| Compound | Space group | Case | Theory | Remark | Result | lab value |
|---|---|---|---|---|---|---|
| MgCd2SeTe2 | P3m1 | -2.4% uniaxial strain along [1-100], other dimensions held | PBEsol | - | frequency of the lowest Γ-point optical mode (negative values denote imaginary frequencies) 24.30 cm⁻¹ | - |
| alpha-aluminum trifluoride | - | +2.25% shear strain between [1-100] and [11-20] | PBEsol | - | frequency of the lowest Γ-point optical mode (negative values denote imaginary frequencies) 94.67 cm⁻¹; average high-frequency dielectric constant 1.980; mean long-wavelength refractive index 1.407 | unstrained AlF3 (R-3c): refractive index = 1.38 (at 589 nm) |
| PtPdGa2 | P4/mmm | - | PET-OMat-S (machine-learned potential) | - | frequency of the lowest Γ-point optical mode (negative values denote imaginary frequencies) 39.90 cm⁻¹ | - |
| InGaP2 | P3m1 | - | PET-MAD-S 1.6 (machine-learned potential) | - | frequency of the lowest Γ-point optical mode (negative values denote imaginary frequencies) 66.21 cm⁻¹ | - |
| Sc5B2N7 | C2/m | - | MACE-MPA-0 (machine-learned potential) | - | frequency of the lowest Γ-point optical mode (negative values denote imaginary frequencies) -221.6 cm⁻¹ | - |
| InBN2 | P-4m2 | - | r²SCAN+D3(BJ) | - | frequency of the lowest Γ-point optical mode (negative values denote imaginary frequencies) 249.7 cm⁻¹ | - |
| Ru5Ni | P-3m1 | - | SevenNet-l3i5 (machine-learned potential) | - | frequency of the lowest Γ-point optical mode (negative values denote imaginary frequencies) 29.56 cm⁻¹ | - |
| elemental gallium-I | - | - | SevenNet-0 (machine-learned potential) | doubtful: it relaxed to a cell whose proportions differ from the given one's by over 8% | frequency of the lowest Γ-point optical mode (negative values denote imaginary frequencies) 56.23 cm⁻¹ | - |
| InWO2 | R-3m | - | PET-OMAD-S (machine-learned potential) | - | frequency of the lowest Γ-point optical mode (negative values denote imaginary frequencies) -42.40 cm⁻¹ | - |
| wurtzite MgTe | P63mc | - | MACE-MPA-0 (machine-learned potential) | - | frequency of the lowest Γ-point optical mode (negative values denote imaginary frequencies) 36.44 cm⁻¹ | - |
| MgSiN2 | R3m | - | PBE | - | frequency of the lowest Γ-point optical mode (negative values denote imaginary frequencies) 203.8 cm⁻¹ | - |
| SrAuSi3 | I4mm | - | PET-MAD-S 1.6 (machine-learned potential) | - | frequency of the lowest Γ-point optical mode (negative values denote imaginary frequencies) 99.90 cm⁻¹ | - |
| Li2AuP | P6_3/mmc | - | MACE-MPA-0 (machine-learned potential) | - | frequency of the lowest Γ-point optical mode (negative values denote imaginary frequencies) -25.98 cm⁻¹ | - |
| cubic lead titanium oxide | - | - | PBE | - | frequency of the lowest Γ-point optical mode (negative values denote imaginary frequencies) -179.1 cm⁻¹; average high-frequency dielectric constant 8.366 | PbTiO3 (P4mm): electronic permittivity = 7 (300 K) |
| titanium monoaluminide | P-6m2 | +3% biaxial strain in the (0001) plane | r2SCAN | - | frequency of the lowest Γ-point optical mode (negative values denote imaginary frequencies) 191.7 cm⁻¹ | - |
| Ga3AsP2O12 | C2 | +0.8% biaxial strain in the (100) plane | PBEsol | - | frequency of the lowest Γ-point optical mode (negative values denote imaginary frequencies) 46.41 cm⁻¹; average high-frequency dielectric constant 2.873; mean long-wavelength refractive index 1.695 | - |
| InGa2AuSb4 | Pmm2 | - | PET-OMat-S (machine-learned potential) | - | frequency of the lowest Γ-point optical mode (negative values denote imaginary frequencies) 26.60 cm⁻¹ | - |
| Hf2Zr3S10 | - | atomically thin sheet, +1.2% biaxial strain in its plane | r2SCAN | - | frequency of the lowest Γ-point optical mode (negative values denote imaginary frequencies) 29.52 cm⁻¹ | - |
| hafnium germanate | P-4m2 | - | PBE | - | frequency of the lowest Γ-point optical mode (negative values denote imaginary frequencies) 80.61 cm⁻¹ | - |
| WSTe | R3m | +1% biaxial strain in the (0001) plane, other dimensions held | PBE+D3(BJ) | - | frequency of the lowest Γ-point optical mode (negative values denote imaginary frequencies) 152.2 cm⁻¹; average high-frequency dielectric constant 14.88; mean long-wavelength refractive index 3.857 | - |
| Mg4HfSiO8 | F-43m | - | LDA | - | frequency of the lowest Γ-point optical mode (negative values denote imaginary frequencies) 153.3 cm⁻¹ | - |
| CdZnSeTe | Pmm2 | -0.8% biaxial strain in the (100) plane | BLYP+D3 | - | frequency of the lowest Γ-point optical mode (negative values denote imaginary frequencies) 42.00 cm⁻¹ | - |
| germanium monoselenide | - | atomically thin sheet | PW91 | - | frequency of the lowest Γ-point optical mode (negative values denote imaginary frequencies) 73.08 cm⁻¹ | - |
| NaLaZr2O6 | Imm2 | +1.2% biaxial strain in the (001) plane | SevenNet-0 (machine-learned potential) | - | frequency of the lowest Γ-point optical mode (negative values denote imaginary frequencies) -38.63 cm⁻¹ | - |
| InGaN2 | Pmc2_1 | +1.5% uniaxial strain along [010], other dimensions held | PBEsol | - | frequency of the lowest Γ-point optical mode (negative values denote imaginary frequencies) 87.86 cm⁻¹ | - |
| B2 ruthenium monoaluminide | Pm-3m | +2% biaxial strain in the (111) plane | PBE | - | frequency of the lowest Γ-point optical mode (negative values denote imaginary frequencies) 277.8 cm⁻¹ | - |
| AlGaN2 | R-3m | - | PBEsol | - | frequency of the lowest Γ-point optical mode (negative values denote imaginary frequencies) 197.2 cm⁻¹; average high-frequency dielectric constant 6.377; mean long-wavelength refractive index 2.525; birefringence (n_e − n_o) 0.010 | Al0.5Ga0.5N (alloy, P63mc): electronic permittivity = 4.4 (film, in the basal plane, infrared ellipsometry) |
| Bi2Te3 | R-3m | - | LDA | - | frequency of the lowest Γ-point optical mode (negative values denote imaginary frequencies) 43.51 cm⁻¹ | - |
| KScSn2O6 | Amm2 | - | MACE-MPA-0+D3(BJ) (machine-learned potential) | - | frequency of the lowest Γ-point optical mode (negative values denote imaginary frequencies) 51.44 cm⁻¹ | - |
| 3C-SiC | F-43m | +2.4% uniaxial strain along [001], other dimensions held | PBEsol | - | frequency of the lowest Γ-point optical mode (negative values denote imaginary frequencies) 763.8 cm⁻¹; average high-frequency dielectric constant 7.145; mean long-wavelength refractive index 2.673; birefringence (n_e − n_o) 0.021 | unstrained SiC (3C, F-43m): electronic permittivity = 6.52 (index squared extrapolated to zero photon energy, refractive index extrapolation); unstrained SiC (hexagonal (synthetic moissanite), P63mc): size of the birefringence = 0.043 (single crystal, at 589 nm); unstrained SiC (β, F-43m): refractive index = 2.63 (at 589 nm) |
| lithium gallium sulfide | R-3m | - | PBEsol | doubtful | frequency of the lowest Γ-point optical mode (negative values denote imaginary frequencies) 145.8 cm⁻¹ | - |
| LiPSe2 | Cc | - | PET-OMAD-S (machine-learned potential) | - | frequency of the lowest Γ-point optical mode (negative values denote imaginary frequencies) 63.35 cm⁻¹ | - |